Calculated properties

PBE predicts that 2H-SiC (space group P63mc) (+2% biaxial strain in the (0001) plane) has an energy relative to the unstrained structure of 14.31 meV atom⁻¹ and a ⟨σ∥⟩ (tension positive) of 10.75 GPa. PBE predicts that NaAsF₆ (space group R3̄) has a computed minimum direct band gap of 5.374 eV. Stillinger-Weber (force field) predicts that Cd2ZnS2Se (space group P3m1) (+1.5% biaxial strain in the (0001) plane) has an energy relative to the unstrained structure of 4.735 meV atom⁻¹ and a ⟨σ∥⟩ (tension positive) of 2.069 GPa. r2SCAN gives Ba₃HfTi₂O₉ (space group Pmm2) (+1.6% uniaxial strain along [010]) a computed band gap Eg of 2.5 eV. PBE gives K₂As₂SnS₆ (space group P3̄) a formation enthalpy of -0.6 eV/atom. PBEsol predicts that Li₂SnWSe₆ (space group R3) has a formation enthalpy of -0.5 eV/atom. rev-vdW-DF2 predicts that CrAsCl (space group P3m1) (remark: not the ground state) has an atomic volume of 20 Å³ per atom. MACE-MPA-0 (machine-learned potential) predicts that Ge6SSe2Te3 (space group C2) has a formation enthalpy of -0.1 eV/atom. rev-vdW-DF2 predicts that Sn₅MgO₆ (space group P4mm) (+2.25% biaxial strain in the (001) plane, other dimensions held) has a computed minimum direct band gap of 1.533 eV. BLYP predicts that a free-standing 2D crystal of VS₂ has an electron affinity (EA) of 5.6 eV. AM05 gives KMgAs (space group P6₃mc) a formation enthalpy of -0.5 eV/atom. PBE gives CdBi2 (space group P6/mmm) a mass density of 9.578 g/cm³, a mean nearest-neighbour (NN) spacing of 3.283 angstrom, a cell length a of 5.654 angstrom, a lattice constant c of 3.321 angstrom and a ⟨dNN⟩ (Cd site, 14-fold coordination) of 3.614 angstrom. GFN1-xTB (tight binding) predicts that NiSi2 (space group Fm-3m) (+1.2% uniaxial strain along [001]) has an atomic volume of 15 Å³ per atom. In experiments on unstrained NiSi2 (Fm-3m), the volume is 13.17 Å³/atom (diffraction). PET-OMat-S+D3(BJ) (machine-learned potential) gives CdCl2-type NiCl₂ (at 3 GPa) (remark: without LO-TO splitting) a top zone-centre optical mode of 288 cm⁻¹. SevenNet-0 (machine-learned potential) gives Zr₂HfS₆ (space group P3̄m1) (remark: doubtful: the cell is unstable against strain in DFT) an arithmetic mean of the Voigt and Reuss shear moduli of 27.90 GPa, a modulus of elasticity (Hill average) of 78.00 GPa, a C11 of 162.5 GPa, a C12 of 102.8 GPa, a C13 of 116.6 GPa and a C33 of 149.9 GPa. LDA gives filled skutterudite LaFe₄P₁₂ (+2.25% biaxial strain in the (001) plane) (remark: doubtful) a density of states N(E) averaged over approximately EF ± 0.4 eV of 0.292 states/eV per atom.